First-principles data

r2SCAN predicts that Li<sub>2</sub>CaAu<sub>4</sub> (No. 139) has a crystallographic density D<sub>x</sub> of 10.76 g/cc, an energy above the lowest-energy combination of other phases of 5 meV per atom, a cohesive energy per atom of 3.33 eV/atom and a N(E<sub>F</sub>) of 0.26 per eV per atom.
DD-r2SCANH with spin-orbit coupling predicts that BaAg<sub>2</sub>GeSe<sub>4</sub> (No. 23) has a minimum direct energy gap less the fundamental gap with the dielectric-dependent hybrid DD-r²SCANH of 0.00 eV.
r2SCAN+rVV10 gives NbS2ICl (P-1) a net magnetization of 0.0 Bohr magnetons per atom.
r2SCAN+rVV10 gives Li<sub>2</sub>BiInTe<sub>4</sub> (No. 121) a V/N of 31 Å^3/atom.
r2SCAN predicts that 3R-LiTiS2 (R-3m) has a net magnetization of 0.0 Bohr magnetons per atom.
r2SCAN gives Sn<sub>3</sub>Sb<sub>2</sub>Te<sub>3</sub> (No. 221) an enthalpy of formation of -0.1 eV/atom.
r2SCAN predicts that barium aluminum borate difluoride (No. 176) has a V/N of 12 Å^3/atom. In the lab, it shows a volume of 12.12 Å³/atom (diffraction).
PBEsol gives Ni<sub>5</sub>Al<sub>4</sub>Sn (No. 123) an enthalpy of formation of -0.5 eV/atom.
r2SCAN predicts that La<sub>5</sub>ScTl<sub>2</sub> (No. 123) has a V/N of 31 Å^3/atom.
r2SCAN gives Sr<sub>2</sub>Mn<sub>2</sub>SbAsF<sub>2</sub> (No. 99) a crystallographic density D<sub>x</sub> of 5.20 g/cc, an energy above the lowest-energy combination of other phases of 7 meV per atom and a cohesive energy per atom of 4.29 eV/atom.
HSE06+D3 gives Na3(NH2)2Br (P-1) a calculated bandgap energy of 3.7 eV.
PBEsol predicts that CsBaAuHg<sub>3</sub> (No. 156) has a net magnetization of 0.0 Bohr magnetons per atom.
HSE06 predicts that LiLuTi<sub>2</sub>O<sub>6</sub> (No. 146) has a static dielectric constant κ of 24.
r2SCAN gives CrB-type HfAl a crystallographic density D<sub>x</sub> of 9.09 g/cc, an energy above the lowest-energy combination of other phases of 20 meV per atom, a cohesive energy per atom of 5.43 eV/atom and a N(E<sub>F</sub>) of 0.51 per eV per atom. As measured, it has a density of 9.042 g/cm³ (X-ray).
r2SCAN+rVV10 gives Li3TaS4 (P-43m) an enthalpy of formation of -1.3 eV/atom.
r2SCAN gives SrCdZnO<sub>3</sub> (No. 63) a V/N of 16 Å^3/atom.
r2SCAN+rVV10 predicts that LaCoBe<sub>2</sub> (No. 160) has an enthalpy of formation of 0.0 eV/atom.
derived from perturbation theory for the dielectric response (r2SCAN) gives antimony orthophosphate (No. 11) an in-plane optical anisotropy Δn of 0.084.
r2SCAN gives TiTaCu<sub>3</sub>As<sub>4</sub> (No. 215) a V/N of 20 Å^3/atom.
r2SCAN+rVV10 gives NaBi5S8 (C2/m) an enthalpy of formation of -0.6 eV/atom.
r2SCAN gives Li<sub>4</sub>CuBeSi<sub>2</sub> (No. 187) a net magnetization of 0.0 Bohr magnetons per atom.
r2SCAN gives ScTa<sub>4</sub>C<sub>5</sub> (No. 87) a crystallographic density D<sub>x</sub> of 12.24 g/cc, an energy above the lowest-energy combination of other phases of 1 meV per atom, a cohesive energy per atom of 8.18 eV/atom and a N(E<sub>F</sub>) of 0.24 per eV per atom.
r2SCAN+rVV10 gives GaTeCl (No. 36) a net magnetization of 0.0 Bohr magnetons per atom.
r2SCAN+D4 gives GaMoO4 (C2/m) an enthalpy of formation of -2.1 eV/atom.